Calculated properties

| Crystal | Symmetry | System | Method | Remark | Result | experimental value |
|---|---|---|---|---|---|---|
| NiBr2 | P-3m1 | - | rev-vdW-DF2 | - | shear modulus (Hill average) 14.86 GPa; Young's modulus (Hill average) 37.76 GPa; elastic constant C11 85.66 GPa; elastic constant C12 24.97 GPa; elastic constant C13 10.70 GPa; elastic constant C33 26.95 GPa | - |
| hcp silver | - | ε$_{biax}$ = -1.5% in the (11$\bar{2}$0) plane | rVV10 | - | volume 18 Å³ per atom | unstrained Ag (P63/mmc): volume 17.81 Å³/atom (diffraction) |
| CoMoNi | I4mm, tetragonal | - | PBEsol | - | net magnetic moment 0.4 μB per atom | - |
| WMoS2Se2 | P-3m1 | +0.5% uniaxial strain along [1-100] | r²SCAN+D3(BJ) | - | mean transverse strain -0.095 % | - |
| Ca$_{2}$HfO$_{6}$Zr | P4/mmm, tetragonal | - | PBE | without LO-TO splitting | highest zone-center phonon frequency 800 cm⁻¹ | - |
| N$_{2}$NbTa | P3m1, trigonal | at 10 gigapascals | r2SCAN | - | change in volume -3.807 % | - |
| Ga | I-43d | - | PBEsol | - | density of states within about 0.2 eV of the Fermi level 0.402 states/eV per atom | - |
| Ge$_{2}$Ir$_{2}$NiSi | P3m1, trigonal | - | MACE-MPA-0 (machine-learned potential) | - | volume 15 Å³ per atom | - |
| Al$_{2}$InN$_{3}$ | P3m1, trigonal | ε$_{biax}$ = -1.5% in the (0001) plane | PBEsol | without LO-TO splitting | highest zone-center phonon frequency 795 cm⁻¹ | - |
| HfIr$_{2}$Si$_{4}$Ti | Pm, monoclinic | ε$_{biax}$ = -2% in the (001) plane | PET-MAD-S 1.6 (machine-learned potential) | - | volume 15 Å³ per atom | - |
| HfZr | P$\bar{6}$m2, hexagonal | - | r2SCAN | - | density of states within about 0.2 eV of the Fermi level 0.756 states/eV per atom; mean Fermi velocity 3.720 10⁵ m/s | - |
| AlSb (aluminum antimonide) | - | - | PBE | doubtful | static dielectric constant 13 | static permittivity 12.04 |